DFT results

MACE-MPA-0+D3(BJ) (machine-learned potential) gives CsZnCl<sub>3</sub> (Pm-3m) a mean atomic volume of 24.9 Å^3/atom.
DFT (PBEsol) predicts that WSi (P-6m2) has a mean atomic volume of 14.7 Å^3/atom.
PET-OMAD-S (machine-learned potential) gives BaZnSbF (P4/nmm) a mean atomic volume of 23.4 Å^3/atom. When BaZnSbF (P4/nmm) is measured, the volume is 24.08 Å³/atom (293 K, diffraction).
Tersoff (force field) gives B3 zinc monoxide (-1.2% (001) biaxial strain) a mean atomic volume of 11.7 Å^3/atom. When unstrained ZnO (P63mc) is measured, the volume is 11.90 Å³/atom (293 K, diffraction).
PET-OMat-S (machine-learned potential) gives PbMgSe<sub>2</sub> (R-3m) a mean atomic volume of 25.4 Å^3/atom.
GFN1-xTB (tight binding) predicts that gallium monoarsenide (GaAs) has a mean atomic volume of 24.1 Å^3/atom. When it is measured, the volume is 22.59 Å³/atom (diffraction).
PET-MAD-S 1.6 (machine-learned potential) predicts that Sc<sub>2</sub>InN<sub>3</sub> (P-3m1) has a mean atomic volume of 11.7 Å^3/atom.
revTPSS gives elemental sodium (Na) (Im-3m) a mean atomic volume of 36.0 Å^3/atom. In the lab, it shows a volume of 37.98 Å³/atom (78 K, diffraction).
DFT (PBE) gives burnt lime (CaO) a mean atomic volume of 14.1 Å^3/atom. Experiment gives it a volume of 13.94 Å³/atom (298 K, diffraction).
PET-OMat-S (machine-learned potential) predicts that zinc-blende CdSe (F-43m) (at 2 GPa) has a mean atomic volume of 28.7 Å^3/atom. Experiment gives CdSe (P63mc) at ambient pressure a volume of 28.05 Å³/atom (diffraction).
DFT (r2SCAN) gives MgZnO<sub>2</sub> (P3m1) a mean atomic volume of 11.8 Å^3/atom.
PET-OMAD-S (machine-learned potential) gives Ca<sub>3</sub>MgO<sub>4</sub> (Pm-3m) a mean atomic volume of 12.7 Å^3/atom.
PET-OMat-S (machine-learned potential) predicts that B2NP (P3m1) has a mean atomic volume of 8.8 Å^3/atom.
PBE+D3(BJ) gives calcium dicarbide (CaC<sub>2</sub>) (I4/mmm) a mean atomic volume of 15.6 Å^3/atom. Experimentally, CaC2 (P-1) has a volume of 16.32 Å³/atom (diffraction).
PET-OMAD-S (machine-learned potential) predicts that Sc<sub>2</sub>BC<sub>2</sub> (I4/mmm) has a mean atomic volume of 11.5 Å^3/atom.
DFT (PBEsol) predicts that γ-molybdenum monocarbide (P-6m2) (under 5 GPa) has a mean atomic volume of 10.0 Å^3/atom.